First-principles data

- TiPtRhZn in I-4m2: PBEsol c-axis resistivity–mean free path product 5.498 10⁻¹⁶ Ω m², polycrystalline Poisson's ratio ν (Hill average) 0.323, isotropic aggregate VP 5.236 km/s, aggregate shear-wave velocity VS 2.679 km/s, Debye temperature from elastic constants 370.4 K
- Ta2Co in I4/mcm, -1% biaxial strain in the (110) plane: EAM (force field) cell volume per atom 16 Å³/atom [observed: unstrained Ta2Co (I4/mcm): volume = 15.49 Å³/atom (diffraction)]